We ran DFT-PBE on a Pb-for-In substitution (next to 3 P and 1 Sb) in In2PSb in R3m (1-in-14 replacement) (remark: doubtful) and found that its density of electronic states g(E) within roughly 0.4 eV on either side of the Fermi level is 0.151 states/eV per atom.
We ran DFT-PBEsol on Y3Sc3FeSbP in Pm and found that its density of electronic states g(E) within roughly 0.4 eV on either side of the Fermi level is 0.998 states/eV per atom and its mixing enthalpy with respect to Amm2 Y3Sc3FeSb2 and Amm2 Y3Sc3FeP2 is 7.997 meV per atom.
When SnGeSi3 in R3m is calculated with DFT-r2SCAN, the density of electronic states g(E) within roughly 0.4 eV on either side of the Fermi level is 0.038 states/eV per atom.
We ran DFT-PBE on a Cd-for-Al substitution in AlGaTi2 in Pmmm (Cd doping level: 25%) and found that its density of electronic states g(E) within roughly 0.4 eV on either side of the Fermi level is 0.844 states/eV per atom.
We ran r2SCAN+rVV10 on Hg substituting for Al (site 5 of 5) in GaAl5N3As3 in P3m1 (5% Hg) and found that its density of electronic states g(E) within roughly 0.4 eV on either side of the Fermi level is 0.077 states/eV per atom.
We ran DFT-PBE on a neutral C interstitial in SnGe in Fmmm (+3% biaxial strain in the (001) plane, 36-atom supercell) and found that its density of electronic states g(E) within roughly 0.4 eV on either side of the Fermi level is 0.434 states/eV per atom.
When a Pt-for-Co substitution in CoAl in P-6m2 (1-in-18 replacement) is calculated with DFT-PBEsol, the density of electronic states g(E) within roughly 0.4 eV on either side of the Fermi level is 0.722 states/eV per atom, the spin polarisation in the vicinity of the Fermi level is -15.89 % and the largest on-site spin moment is 0.629 Bohr magnetons.
When Si4CGe3 in Amm2 is calculated with GFN1-xTB (tight binding), the density of electronic states g(E) within roughly 0.4 eV on either side of the Fermi level is 0.209 states/eV per atom.
We ran DFT-r2SCAN on Ta2GeSi3 in C2 and found that its density of electronic states g(E) within roughly 0.4 eV on either side of the Fermi level is 0.261 states/eV per atom.
When a Bi-for-Ta substitution in MoW2TaN4 in P-3m1 (1-in-4 replacement) is calculated with r2SCAN+rVV10, the density of electronic states g(E) within roughly 0.4 eV on either side of the Fermi level is 0.418 states/eV per atom.
When a Mg-for-In substitution (4-fold site) in In7Pt3 in Im-3m (1-in-28 replacement) is calculated with DFT-PBEsol (remark: doubtful), the density of electronic states g(E) within roughly 0.4 eV on either side of the Fermi level is 0.258 states/eV per atom.
We ran RPBE on a Ge-for-Al substitution in A15 AlMo3 (1-in-8 replacement) and found that its density of electronic states g(E) within roughly 0.4 eV on either side of the Fermi level is 0.468 states/eV per atom.
We ran PW91 on Fe substituting for Pd in PdNiGe in P4/nmm (25% Fe) and found that its density of electronic states g(E) within roughly 0.4 eV on either side of the Fermi level is 0.475 states/eV per atom, its spin polarisation in the vicinity of the Fermi level is -52.07 %, its cell spin magnetic moment is 1.65 Bohr magnetons and its largest on-site spin moment is 2.066 Bohr magnetons.
We ran r2SCAN+SOC on WNbS2Se2 in P-6m2 and found that its density of electronic states g(E) within roughly 0.4 eV on either side of the Fermi level is 0.393 states/eV per atom.
When a neutral vacancy on the Ge sublattice (next to 2 Ge and 2 Pb) in PbGe3 in P-4m2 (periodic cell with 32 atoms) is calculated with DFT-PBE, the density of electronic states g(E) within roughly 0.4 eV on either side of the Fermi level is 0.321 states/eV per atom.
We ran DFT-PBEsol on a Ga-for-Li substitution in CoLiAs in P4/nmm (Ga doping level: 25%) and found that its density of electronic states g(E) within roughly 0.4 eV on either side of the Fermi level is 0.633 states/eV per atom, its spin polarisation in the vicinity of the Fermi level is 12.16 %, its cell spin magnetic moment is 1.484 Bohr magnetons and its largest on-site spin moment is 0.345 Bohr magnetons.
When Cl substituting for O in delafossite PdCoO2 in R-3m (1 in 14) is calculated with DFT-r2SCAN, the density of electronic states g(E) within roughly 0.4 eV on either side of the Fermi level is 0.285 states/eV per atom.
We ran vdW-DF-cx on Zn5Ca in P6/mmm (remark: doubtful) and found that its density of electronic states g(E) within roughly 0.4 eV on either side of the Fermi level is 0.324 states/eV per atom.
We ran optB88-vdW on a Ga-for-Au substitution in AgAuPt2 in P2/m (Ga doping level: 25%) and found that its density of electronic states g(E) within roughly 0.4 eV on either side of the Fermi level is 0.476 states/eV per atom.
We ran DFT (LDA) on Nb2Ta3C5 in C2/m and found that its density of electronic states g(E) within roughly 0.4 eV on either side of the Fermi level is 0.331 states/eV per atom.
When Ru3Pd in Pm-3m is calculated with DFT-PBEsol, the density of electronic states g(E) within roughly 0.4 eV on either side of the Fermi level is 1.179 states/eV per atom, the Hill-averaged shear modulus G_H is 179.8 GPa, the Hill-averaged Young's modulus is 451.9 GPa, the ω_max(Γ) of the simulation cell is 218.0 1/cm, the free-carrier plasma energy averaged over all directions is 8.450 eV and the product of resistivity and electron mean free path, averaged over directions is 4.139 10⁻¹⁶ Ω m².
We ran PBE+D3(BJ) on SnNbSe4 in P-3m1 and found that its density of electronic states g(E) within roughly 0.4 eV on either side of the Fermi level is 0.342 states/eV per atom.
When Pt substituting for Au in AuCu3 in P-6m2 (25% Pt) is calculated with DFT-PBE (remark: doubtful), the density of electronic states g(E) within roughly 0.4 eV on either side of the Fermi level is 0.329 states/eV per atom.
When a neutral vacancy on the Ru sublattice in RuBiO3 in R3c (periodic cell with 30 atoms) is calculated with DFT-PBEsol (remark: doubtful), the density of electronic states g(E) within roughly 0.4 eV on either side of the Fermi level is 0.645 states/eV per atom.
We ran DFT-PBE on a Ge-for-Si substitution (9-fold site) in Pt2Si in P31m (1-in-9 replacement) and found that its density of electronic states g(E) within roughly 0.4 eV on either side of the Fermi level is 0.200 states/eV per atom.
When a neutral vacancy on the Mg sublattice in ScMgB4 in Pmmm (periodic cell with 24 atoms) is calculated with RPBE, the density of electronic states g(E) within roughly 0.4 eV on either side of the Fermi level is 0.206 states/eV per atom.
We ran DFT-PBE on ZrAuCsN2 in P-4m2 and found that its density of electronic states g(E) within roughly 0.4 eV on either side of the Fermi level is 0.081 states/eV per atom.
When a neutral vacancy on the Ti sublattice in Ti2CN in R-3m (periodic cell with 28 atoms) is calculated with DFT-r2SCAN, the density of electronic states g(E) within roughly 0.4 eV on either side of the Fermi level is 0.196 states/eV per atom.
We ran PBE+D3(BJ) on a Cl-for-S substitution in MoTiS2Se2 in P-6m2 (1-in-8 replacement) and found that its density of electronic states g(E) within roughly 0.4 eV on either side of the Fermi level is 0.437 states/eV per atom.
We ran WC on CoBa2HgO4 in P4/mmm and found that its density of electronic states g(E) within roughly 0.4 eV on either side of the Fermi level is 0.361 states/eV per atom, its spin polarisation in the vicinity of the Fermi level is -52.31 % and its largest on-site spin moment is 1.649 Bohr magnetons.
We ran optB88-vdW on a neutral Sr antisite on the Ba site in NbZrSrBaO6 in F-43m (periodic cell with 40 atoms) (remark: doubtful) and found that its density of electronic states g(E) within roughly 0.4 eV on either side of the Fermi level is 0.203 states/eV per atom.
Experiment gives CaMnSi (P4/nmm) an ordered moment of 3.27 μB (powder, for Mn, neutron diffraction). When CaMnSi in P4/nmm is calculated with vdW-DF2, the density of electronic states g(E) within roughly 0.4 eV on either side of the Fermi level is 0.746 states/eV per atom, the spin polarisation in the vicinity of the Fermi level is -16.51 % and the largest on-site spin moment is 2.040 Bohr magnetons.